DFT results

formula	space group	system	expt.	theory	remark	result
AlSc₆InN₈	C2/m	-	-	DFT (PBEsol)	-	mean Al-site bond distance (CN = 6) 2.157 angstrom
HfGeSi₂Te₈	P3m1	-	-	DFT (r2SCAN)	-	crystal density 2.781 g/cm3; average nearest-neighbor distance 2.536 angstrom; cell length a 8.211 angstrom; length of lattice vector c 13.58 angstrom
HfZr₂VO₈	P4̄m2	-	-	DFT (PBEsol)	-	volume 11 Å³/atom
W2MoO9	Cmmm	+1% biaxial strain in the (001) plane	-	DFT (PBE)	-	strain-induced change in total energy 3.777 meV/atom; average in-plane normal stress (+ tensile, − compressive) 4.221 GPa
Ba₂FeVO₆	Pmm2	under uniaxial strain of -0.8% in the [100] direction	-	DFT (PBEsol)	-	volume 12 Å³/atom
CaPd2Si2	I4/mmm	-	-	SevenNet-l3i5 (machine-learned potential)	-	lowest optical-branch frequency at the BZ center (negative for an imaginary mode) 105.9 1/cm
RuPdGe2	Pmn21	+1.5% biaxial strain in the (100) plane, other dimensions held	-	DFT (r2SCAN)	-	average nearest-neighbor distance 2.497 angstrom; shortest Pd nearest-neighbour distance 2.474 angstrom; maximum first-shell Pd–neighbour separation r_max 2.630 angstrom
MnFe4Co3	Cmm2	+0.75% biaxial strain in the (001) plane	-	MACE-MPA-0 (machine-learned potential)	-	volume 12 Å³/atom
PdSnSe	P2₁3	-	-	MACE-MPA-0 (machine-learned potential)	without LO-TO splitting	top zone-centre optical mode 171 1/cm
Ti3HfCN3	Amm2	-	-	DFT (LDA)	-	electronic DOS in a window of about ±0.2 eV centered on the Fermi energy 0.376 states/eV per atom
HfSSe	-	two-dimensional (2D) nanosheet	-	DFT (PBE)	-	VBM depth below vacuum 5.8 eV
ZnBeSeTe	P3m1	-	-	MACE-MPA-0 (machine-learned potential)	-	lowest optical-branch frequency at the BZ center (negative for an imaginary mode) 65.11 1/cm
Cs₂NiF₅	C2/m	-	-	PBE+U	-	maximum atom-resolved spin moment 2.290 μB
Mg3H4O5	P-3m1	-	-	SevenNet-l3i5+D3(BJ) (machine-learned potential)	-	volume 8 Å³/atom
NiAuSn₆Bi₂	C2	-	-	DFT (PBEsol)	-	shortest Ni nearest-neighbour distance 2.666 angstrom; maximum first-shell Ni–neighbour separation r_max 2.770 angstrom
Cs₂SiF₆	Fm3̄m	in the unit cell of Cs₂GeF₆	unstrained Cs2SiF6 (Fm-3m): highest zone-centre phonon = 723 cm⁻¹ (powder, infrared absorption in Nujol mull)	DFT (PBEsol)	without LO-TO splitting	top zone-centre optical mode 706 1/cm
AlGa3N4	P3m1	-	-	DFT (PBEsol)	-	compression modulus 192 GPa
Ga₂NP	P3m1	(0001) biaxial strain, ε = +3%	-	revPBE	doubtful: it includes the strain energy of another functional's geometry	strain-induced change in total energy 10.22 meV/atom
GeBi₂Se₄	R3̄m	-	-	DFT (LDA)	-	volume 24 Å³/atom
InGaAl₂Sb₄	Cm	-	-	DFT (PBE)	-	lowest optical-branch frequency at the BZ center (negative for an imaginary mode) 38.22 1/cm
Ti₅MoIr₆	Pm	(010) biaxial strain, ε = +1.5%	-	DFT (PBEsol)	-	electronic DOS in a window of about ±0.4 eV centered on the Fermi energy 0.727 states/eV per atom; strain-induced change in total energy 7.551 meV/atom; average in-plane normal stress (+ tensile, − compressive) 5.289 GPa
CuCd₂GaS₄	I4̄2m	-	-	DFT (r2SCAN)	-	compression modulus 70 GPa
Ga₂AlN₃	P3m1	P3m1 site ordering, fraction of unlike pairs = 33%	-	DFT (PBEsol)	-	energy per atom referenced to the P63mc atomic arrangement -0.026 meV/atom
3R-GaSe	-	(0001) biaxial strain, ε = -1%	unstrained GaSe (R3m): band gap = 2.1 eV (Photoluminescence)	HSE06@PBE	-	calculated smallest direct gap 1.976 eV